DFT results

1. Na3Ag2F5 (space group No. 71): PBE unit-cell parameter a 3.377 Å, b-axis length 4.851 Å, c-axis length 17.43 Å, mass per unit volume 4.415 g/cm³, mean nearest-neighbour (NN) spacing 2.375 Å, average distance from Na to its 6 nearest neighbors 2.398 Å
2. HfSe2, P_Se center in a sheet, with 5.56% phosphorus: PBEsol thickness excluding van der Waals radii 3.393 Å, mean dopant–neighbour distance over the 3 closest atoms 2.487 Å, relative change in area per atom 1.587 %
3. In2CS (space group No. 160), (11-20) slab, d_slab = 3.8 Å: PBE mean nearest-neighbour (NN) spacing 2.230 Å, separation of the film's two opposite outermost atomic planes 2.209 Å, minimum atomic pair distance r_min 2.136 Å
4. Ag (space group Im-3m): EAM (force field) average volume per atom 17.7 A^3/atom; vs lab value: Ag (Fm-3m): volume = 17.06 Å³/atom (diffraction)
5. ordered Al0.5In0.5 (space group No. 123): revPBE (remark: doubtful) density of states within about 0.4 eV of the Fermi energy 0.443 states/eV per atom
6. Zr2N2ClBr, Ta_Zr center (site 1 of 2) in a sheet, substituted fraction x = 1/8: PBE (remark: doubtful) E_vac − EF 4.63 eV
7. ordered Hf0.5Zr0.5C (space group No. 123), Zr_Hf⁰ center, supercell of 32 atoms: PBEsol average outward displacement of the defect's nearest neighbors 0.013 Å, max. displacement of host atoms 0.013 Å
8. Cd2Al4Se7S (space group R3m): LDA hole effective mass (harmonic mean over directions) 0.556 m_e, energy relative to the composition-weighted average of CdAl2S4 and CdAl2Se4 in their I41/amd forms 6.034 meV/atom
9. VPd3Ni2Si2Ge (space group Pm): SevenNet-l3i5 (machine-learned potential) average volume per atom 13.6 A^3/atom
10. Zn2VAsO7 (space group No. 8), N_O center (site 3 of 5), substituted fraction x = 1/21: PBE (remark: doubtful: it includes the strain energy of another functional's geometry) energy of substitution 4.44 eV
11. antiperovskite Sc3AlC (space group Pm-3m): PBEsol average volume per atom 17.9 A^3/atom
12. body-centered cubic K, (001) slab, d_slab = 7.8 Å: r²SCAN E_vac − EF 2.11 eV; vs lab value: K (bcc, Im-3m): work function = 2.3 eV (polycrystal, photoelectric)